Computed values

Crystal  Symmetry  System  measured  Functional  Result
Sr3AsP  P21/c  -  -  r2SCAN  density 3.83 g/cm³; energy above competing phases 27 meV/atom; cohesive energy 3.60 eV/atom
SrAuAs  P63/mmc  -  -  r2SCAN  net magnetic moment 0.0 μB/atom
Bi₃AsS₃  R3m  -  -  r2SCAN+D4  shear modulus 18 GPa; Young's modulus 46 GPa
Sc₅Rh₃  P6₃/mcm  -  -  r2SCAN  density 5.89 g/cm³; cohesive energy 5.34 eV/atom; states at Fermi level 0.952 per eV per atom
Ga₄GeO₇  Pmn2₁  -  -  r2SCAN  electronic permittivity by r2SCAN 3.37
DyICl₂  Cmcm  -  -  r2SCAN+rVV10  density 5.42 g/cm³; energy above competing phases 36 meV/atom
CsSmSiS₄  P2₁2₁2₁  -  volume 27.34 Å³/atom (diffraction)  r2SCAN+rVV10  volume 27 Å³/atom
TaSiAs  P4/nmm  -  -  Meep, on r2SCAN  wire-grid extinction ratio at 365 nm 46.4 dB; wire-grid transmittance at 365 nm 61 %
dolomite-type SrSn(BO3)2  R-3  -  -  DD-r2SCANH with spin-orbit coupling  excess of the least direct gap over the band gap by DD-r2SCANH 0.53 eV
Ba2ZnSb2  Ibam  -  -  Boltzmann equation in r2SCAN  share of the lattice thermal conductivity that is tunnelling between modes at 300 K by the Boltzmann equation in r2SCAN 6.77 %; ratio of the best direction's lattice thermal conductivity to the worst's at 300 K by the Boltzmann equation in r2SCAN 1.41; lattice thermal conductivity in its worst direction at 300 K by the Boltzmann equation in r2SCAN 1.20 W/(m K); mean width of the phonons, as a share of their frequency, at 300 K by the Boltzmann equation in r2SCAN 1.88 %; mean lattice thermal conductivity at 300 K by the Boltzmann equation in r2SCAN 1.45 W/(m K)
Zn(N3)2  C2  -  -  r2SCAN  electronic permittivity 2.92; lowest optical vibration at Γ 54 cm⁻¹; highest vibration at Γ, with the longitudinal shift 2291 cm⁻¹; mean frequency of the polar vibrations 109 cm⁻¹
rock-salt scandium nitride  -  wavelength: 355, thickness: 2000, diameter: 80, bias: 5, gap: HSE06, bands: semilocal  -  HSE06, without spin-orbit coupling  calculated band gap in the photodiode 0.91 eV